How well do first-principles methods describe Ca3CuIrO6 (C2/c)?

### Volume
| source | value | notes |
|---|---|---|
| r²SCAN | 12.27 Å³/atom | calculated |
| measured | 12.33 Å³/atom | diffraction |